Computed values

formula	space group	system	lab value	theory	result
tetragonal VTiLa2NaKO8	P4mm	-	-	HSE06	calculated Eg (direct) 3.22 eV
rhombohedral Cu3NaS2	R32	NM calculation	-	r2SCAN+rVV10	calculated Eg (direct) 1.35 eV
orthorhombic ThMg2Te4	Pnma	-	-	HSE06	calculated Eg (direct) 0.74 eV; calculated band gap with SOC 0.57 eV
monoclinic W2ScLaN6	C2/c	-	-	HSE06	calculated Eg (direct) 3.40 eV; calculated band gap with SOC 3.13 eV; density 7.35 g/cc; E_hull (compound itself excluded from the hull) -12 meV atom⁻¹
cubic Th2Sc2O7	Fd-3m	-	-	HSE06	calculated Eg (direct) 4.79 eV
monoclinic Zr2O3Se	P2_1	-	-	HSE06	calculated Eg (direct) 3.78 eV; calculated band gap with SOC 3.56 eV
Li3Al3Sb2Te2Br2	P-4m2	-	-	HSE06	calculated Eg (direct) 2.17 eV
orthorhombic Be13Se15	Pmmn	-	-	HSE06	calculated Eg (direct) 0.96 eV
ZnBe3Se3S	Pmn21	-	-	HSE06	calculated Eg (direct) 4.17 eV
Y3O4F	R-3m	-	-	HSE06	calculated Eg (direct) 6.32 eV
layered lithium cobalt dioxide	R-3m	-	-	HSE06	calculated Eg (direct) 4.32 eV
orthorhombic ordered Ba2Zr0.75Ti0.25Se0.5S3.5	Cmmm	-	-	HSE06	calculated Eg (direct) 1.01 eV; calculated band gap with SOC 1.01 eV
tetragonal InCu2BS4	I-4	-	-	HSE06	calculated Eg (direct) 2.50 eV; calculated band gap with SOC 2.45 eV; density 4.47 g/cc; E_hull (compound itself excluded from the hull) 23 meV atom⁻¹
monoclinic diantimony triselenide	P2_1/c	-	Sb2Se3 (Pnma): smallest direct gap = 1.22 eV; Sb2Se3 (orthorhombic, Pnma): band gap = 1.2 eV, density = 5.81 g/cm³ (298 K)	HSE06+D3	calculated Eg (direct) 1.25 eV; calculated band gap with SOC 1.06 eV; density 6.15 g/cc; E_hull (compound itself excluded from the hull) 31 meV atom⁻¹
Cu2ZnGeSe4	I-4	-	band gap = 1.38 eV (powder, diffuse reflectance)	HSE06	calculated Eg (direct) 1.09 eV; calculated band gap with SOC 1.02 eV
monoclinic Al5LiSb4Te2	C2	-	-	HSE06	calculated Eg (direct) 1.99 eV